First-principles data

PBE gives antimony incorporated on the silicon sublattice in CaF2-type nickel disilicide (1 out of 16) a lattice parameter along the a axis of 5.524 Å, an average distance from the dopant site to its 4 nearest neighbors of 2.488 Å and a ΔV_atom/V_atom of 4.417 %.
r2SCAN gives Al1 As6 In5 [P1] a lattice parameter along the a axis of 4.267 Å, a cell parameter along the b axis of 8.539 Å and a length of lattice vector c of 9.531 Å.
PBEsol predicts that Hg1 N2 Sn1 [P3m1] has a lattice parameter along the a axis of 3.529 Å, a length of lattice vector c of 5.985 Å, a density of 8.934 g cm⁻³, a nearest-neighbor distance averaged over all atoms of 2.102 Å and a shortest nearest-neighbor distance of 2.006 Å.
PBE predicts that MgZn3O4 [R-3m] has a lattice parameter along the a axis of 3.051 Å and a length of lattice vector c of 29.82 Å.
PBEsol gives As2 Ga3 N1 [P3m1] a lattice parameter along the a axis of 3.745 Å, a length of lattice vector c of 9.264 Å, a density of 5.504 g cm⁻³, a nearest-neighbor distance averaged over all atoms of 2.202 Å and a shortest nearest-neighbor distance of 1.940 Å.
PBE+D3(BJ) gives C substituting for N in Zn2NCl [P3m1] (under +2% of biaxial strain in the (0001) plane (on the ordered crystal's own axes), 25% C) a lattice parameter along the a axis of 3.513 Å, a length of lattice vector c of 6.484 Å, an average distance from the dopant site to its 4 nearest neighbors of 2.011 Å and a ΔV_atom/V_atom of 1.288 %.
rev-vdW-DF2 predicts that NbWSe2Te2 [P3m1] has a lattice parameter along the a axis of 3.488 Å and a length of lattice vector c of 13.41 Å.
PBEsol predicts that Au5 Cu1 Sn6 [C2/m] has a lattice parameter along the a axis of 13.15 Å, a cell parameter along the b axis of 4.314 Å and a length of lattice vector c of 9.205 Å.
Experiment gives BaSi2 (P-3m1) a = 4.061, c = 5.293 Å (polycrystal, powder XRD) and a density of 4.26 g/cm³ (high-pressure form, EuGe2 type). PBE predicts that trigonal barium silicide [P-3m1] has a lattice parameter along the a axis of 4.083 Å, a length of lattice vector c of 5.348 Å, a density of 4.162 g cm⁻³, a nearest-neighbor distance averaged over all atoms of 2.741 Å and a shortest nearest-neighbor distance of 2.450 Å.
PBEsol gives gold incorporated on the iridium sublattice in Co1 Ir1 Si4 [R-3m] (1 out of 4) a lattice parameter along the a axis of 3.870 Å, a length of lattice vector c of 19.51 Å, an average distance from the dopant site to its 8 nearest neighbors of 2.533 Å and a ΔV_atom/V_atom of 1.523 %.
PBEsol predicts that Nb1 O8 Ti3 [C2/m] has a lattice parameter along the a axis of 9.313 Å, a cell parameter along the b axis of 5.927 Å, a length of lattice vector c of 4.656 Å, a density of 4.710 g cm⁻³, a nearest-neighbor distance averaged over all atoms of 1.967 Å and a β (conventional cell) of 90.44 degrees.
PBEsol gives Ge1 Si1 W1 [I4mm] a lattice parameter along the a axis of 3.253 Å and a length of lattice vector c of 7.999 Å.
PBEsol gives lanthanum incorporated on the strontium sublattice in Nb1 O6 Sr2 Ti1 [I4/m] (1 out of 6) a lattice parameter along the a axis of 5.579 Å, a length of lattice vector c of 7.953 Å, an average distance from the dopant site to its 12 nearest neighbors of 2.773 Å and a ΔV_atom/V_atom of 0.135 %.
PBE+D3(BJ) gives Mo1 S4 V1 [P-6m2] a lattice parameter along the a axis of 3.143 Å and a length of lattice vector c of 11.81 Å.
PBEsol predicts that Al2 Ga3 In1 Sb6 [P31m] has a lattice parameter along the a axis of 7.560 Å, a length of lattice vector c of 7.197 Å, a density of 5.167 g cm⁻³, a nearest-neighbor distance averaged over all atoms of 2.664 Å and a shortest nearest-neighbor distance of 2.642 Å.
PBE predicts that a slab cut parallel to the (111) plane of indium metal (thickness ≈ 9 Å) has a lattice parameter along the a axis of 5.394 Å, a nearest-neighbor distance averaged over all atoms of 3.236 Å and a geometric thickness (center to center of the outermost atoms) of 7.326 Å.